Crystal, Symmetry, Case, measured, Method, Result
CsS6ScSn2, #193, -, -, PBE, E_form -0.98 eV atom⁻¹
Li4Pt5O12, C2/c, -, -, evGW0, calculated bandgap 3.25 eV
Br4Cl2Cs2Pd, #139, -, -, r2SCAN+rVV10, total magnetic moment per atom 0.00 Bohr magnetons per atom
lutetium tantalate, #141, -, -, PBE, total magnetic moment per atom 0.00 Bohr magnetons per atom
manganese dioxide, #58, element: Li, -, r2SCAN+U, average Li intercalation voltage 3.43 V; theoretical specific capacity for lithium insertion 100 mAh/g
Gd5Na2O10Rb3, #2, -, -, r2SCAN, D_calc 6.19 g/cm³
Lu2Ni2Sn, #65, -, -, r2SCAN, D_calc 10.27 g/cm³; atomization energy per atom 4.85 eV atom⁻¹; DOS(EF) 0.568 per eV per atom
BiFO2Pb, #2, -, -, r2SCAN, mean atomic volume 17.8 Å³ per atom
CaP2Tl2, #194, -, -, r2SCAN, D_calc 6.47 g/cm³; E_hull (compound itself excluded from the hull) 115 meV atom⁻¹; atomization energy per atom 3.06 eV atom⁻¹; DOS(EF) 0.04 per eV per atom
cubic CsFeO2, -, element: Fe, -, PBEsol+U+V (U and V by linear response), largest atomic magnetic moment from PBEsol+U+V 3.55 Bohr magnetons
zavaritskite (BiOF), P4/nmm, -, band gap = 3.6 eV (matlockite (PbFCl) type), HSE06, calculated bandgap 4.52 eV
GdBiF6, Pmc21, -, -, r2SCAN, B0 118 GPa
LuN3W, #33, -, -, r2SCAN+rVV10, mean atomic volume 11.6 Å³ per atom
KSbZn, #187, -, -, HSE06, calculated bandgap 1.12 eV
K3Cr4F12, R-3m, -, -, r2SCAN+U, total magnetic moment per atom 0.79 Bohr magnetons per atom
MnO4ScTi, #15, -, -, r2SCAN+U, E_form -3.12 eV atom⁻¹
AlLa3S7Zn, #173, -, -, HSE06, mean atomic volume 23.2 Å³ per atom
Cs2Se, Fm-3m, -, -, HSE06, mean atomic volume 50.2 Å³ per atom
Au3Cs3P2, #166, -, -, HSE06, calculated bandgap 1.80 eV
lead(II) chloride, #225, -, -, r2SCAN+rVV10, total magnetic moment per atom 0.00 Bohr magnetons per atom
silver perrhenate, #63, -, AgReO4 (I41/a): formation enthalpy = -176 kcal/mol (298 K), r2SCAN, E_form -1.39 eV atom⁻¹
AgF6FePd, #51, -, -, "r2SCAN linear response, mean field", mean-field Néel temperature T_N from linear-response theory 893 K
Rb2KLuBr6, Pc, -, -, r2SCAN+rVV10, E_form -2.04 eV atom⁻¹
F5MnMo, #15, -, -, r2SCAN+U, mean atomic volume 18.1 Å³ per atom
BWO, #41, -, -, r2SCAN+U, calculated bandgap 2.63 eV
La12Ni3Zn4, #146, -, -, r2SCAN+rVV10, E_form -0.18 eV atom⁻¹
YBe2Si2, P4/nmm, -, -, r2SCAN, E_form -0.35 eV atom⁻¹
molybdenum ditelluride, #157, -, MoTe2 (P63/mmc): volume = 24.96 Å³/atom (diffraction), r2SCAN+D4, mean atomic volume 26.2 Å³ per atom
NaRhGeO4, Pmmn, -, -, r2SCAN, mean atomic volume 12.1 Å³ per atom
NaPS3, P21, wavelength: 1550, -, "at 1550 nm, r2SCAN carried to HSE06's gap by Miller's rule", "max. d_eff (phase-matched, λ = 1550 nm) 9.75 pm/V; NLO FOM d²/n³ (phase-matched, 1550 nm) 11.83 pm²/V²; powder SHG coefficient at 1550 nm 8.00 pm/V; maximum second-order NLO coefficient d with the second harmonic co-polarized with the 1550 nm pump 12.09 pm/V"
NbTeCl, R3m, -, -, r2SCAN+rVV10, calculated difference between the minimum direct gap and the fundamental band gap of the freestanding monolayer 0.33 eV; IP of the freestanding monolayer 4.71 eV; vacuum potential step across an isolated monolayer 0.43 eV; calculated bulk-to-monolayer band-gap widening 0.20 eV; 2D magnetization M2D of a freestanding layer 0 μB per nm²
Cl6ReV, #163, -, -, r2SCAN+U+rVV10, mean atomic volume 22.9 Å³ per atom